Calculated properties

[GW (G₀W₀@PBE)] 3C-SiC (F-43m), +3% biaxial strain parallel to (110), zero out-of-plane strain: calculated band gap = 1.93 eV [observed: unstrained SiC (3C, F-43m): band gap 2.36 eV (298 K)]
[GW (G₀W₀@PBEsol)] CuPt-ordered InAlP2 (R3m): calculated smallest direct gap = 2.336 eV [observed: In0.5Al0.5P (zincblende random alloy, F-43m): smallest direct gap 2.6 eV (film, low-temperature optical absorption)]
[PET-OMAD-S (machine-learned potential)] wurtzite ZnS (P63mc), started as wurtzite: energy relative to the R3m (form 1) structure = 1.59 meV/atom
[GLLB-SC] cubic perovskite ZrBaO3, ε_[111] = +2.4%, uniaxial: hole mass (harmonic mean over directions) = 1.558 m_e
[DFT-PBE] monoclinic AlIn3Cu4O8 (C2/m) (remark: doubtful: it includes the strain energy of another functional's geometry): energy of formation = -1.27 eV per atom
[HSEsol] hexagonal GaInSeTe (P-6m2), ε = +3.6% along [11-20], all other strain components zero (remark: doubtful: the step to a band edge, which was taken from another method's bands, may not hold here): calculated band gap = 0.00 eV
[GFN1-xTB (tight binding)] trigonal Ga3PAs2 (P3m1), at the lattice parameters of Al3PAs2: shear modulus (Hill average) = 35.73 GPa, Young's modulus (Hill average) = 95.11 GPa, elastic constant C11 = 149.5 GPa, elastic constant C12 = 70.03 GPa, elastic constant C13 = 61.64 GPa, elastic constant C33 = 158.0 GPa
[DFT-PBEsol] TaWTe4, sheet, -1% biaxial strain in its plane: work function = 4.88 eV
[LDA (VWN)+SOC] trigonal Ga2YN3 (P-3m1): hole mass (harmonic mean over directions) = 0.700 m_e
[DFT-PBEsol] NiCu2 (Fm-3m): density = 7.905 g/cm³, mean distance to the nearest neighbour = 2.332 Å, lattice constant a = 5.384 Å, mean distance from the Cu site to its 4 nearest neighbours = 2.332 Å
[DFT-HSE06] t-Te: calculated band gap = 0.60 eV [observed: band gap 0.32 eV (hexagonal, electrical conductivity)]
[SevenNet-0 (machine-learned potential)] HfSiO4 (Ima2), -1% uniaxial strain along [100]: energy relative to the unstrained cell = 0.549 meV/atom, uniaxial stress, positive in tension = -0.693 GPa
[DFT-PBE] CsFeS2 (Immm), -3% biaxial strain in the (001) plane: lattice constant a = 5.167 Å, lattice constant b = 7.003 Å, lattice constant c = 12.79 Å, density = 3.630 g/cm³, mean distance to the nearest neighbour = 2.529 Å, shortest distance from Fe to its first shell of neighbours = 2.193 Å [observed: CsFeS2 (Immm): a = 5.42, b = 7.13, c = 11.92 Å (diffraction, on the paper's own axes); unstrained CsFeS2 (Immm): density 3.64 g/cm³ (X-ray density, X-ray diffraction)]
[DFT-r2SCAN] KFeSe2 (C2/c), -1% biaxial strain in the (001) plane: lattice constant a = 7.290 Å, lattice constant b = 11.66 Å, lattice constant c = 5.678 Å, density = 3.795 g/cm³, mean distance to the nearest neighbour = 2.624 Å, shortest distance from Se to its first shell of neighbours = 2.357 Å
[PBE+D3] rhombohedral AlGa2InO6 (R3), (0001) biaxial strain, ε = -4.5%: mean electron mass = 0.28 electron masses
[MACE-MPA-0 (machine-learned potential)] rhombohedral HgMgSe2 (R3m), (0001) biaxial strain, ε = -1.6%: lowest optical phonon at the zone centre (negative if imaginary) = 35.11 cm⁻¹